Y2Co12P7 [P-6] by r2SCAN -> Y-4d N(E_F) per eV per Y atom 0.31, Co-3d N(E_F) per eV per Co atom 0.38, P-3p N(E_F) per eV per P atom 0.18
copper oxyselenite [#198] by r2SCAN+U -> magnetization M 0.1 μB per atom; vs experiment: saturation moment per atom = 0.1429 μB (single crystal, 2 K, SQUID magnetometry)
MgIrGa3 [#11], Mössbauer hyperfine parameters of 193Ir by r2SCAN -> Ir IS vs. Ir metal 0.01 mm/s
YMnPd6 [#123] by r2SCAN -> number of electrons in occupied 4d states per Y atom 2.0, centre of gravity of the occupied Y 4d states with respect to the Fermi energy -2.84 eV, number of electrons in occupied 3d states per Mn atom 5.4, centre of gravity of the occupied Mn 3d states with respect to the Fermi energy -3.00 eV, number of electrons in occupied 4d states per Pd atom 9.4, centre of gravity of the occupied Pd 4d states with respect to the Fermi energy -2.59 eV
RbPaAt6 [#12] by r2SCAN+rVV10 -> number of electrons in occupied 6p states per At atom 5.1, At 6p-band center vs. VBM (occupied states) -1.71 eV
Ag2InSe2S [#9] by r2SCAN+rVV10 -> elastic constant C46 -3.7 GPa
Sr2Au4Zn3Sn [#115], Mössbauer hyperfine parameters of 119Sn by r2SCAN -> Sn isomer shift relative to CaSnO3 or SnO2 1.88 mm/s, quadrupole splitting (QS) at the Sn site 0.59 mm/s, electric field gradient V_zz at Sn -7.13 ×10²¹ V/m², tin electric field gradient (EFG) asymmetry parameter 0.00
ScCoRh2B [P4/mmm] by r2SCAN -> Sc-3d N(E_F) per eV per Sc atom 0.036, Co-3d N(E_F) per eV per Co atom 0.58, Rh-4d N(E_F) per eV per Rh atom 0.34, B-2p N(E_F) per eV per B atom 0.034
CrRh2Ir [#38] by r2SCAN -> density of states at the Fermi level 0.94 per eV per atom
Cr(NH3)F3 [#39] by r2SCAN+U+rVV10 -> calculated minimum direct band gap 3.38 eV
Li2CoBr4 [#10] by r2SCAN+U -> energy offset ΔE to the next same-spin valence band 0.09 eV
GdIr4B4 [#86] by r2SCAN -> elastic constant C11 317 GPa, elastic constant C12 209 GPa, elastic constant C13 196 GPa, elastic constant C33 417 GPa, elastic constant C44 84.6 GPa, elastic constant C66 87.1 GPa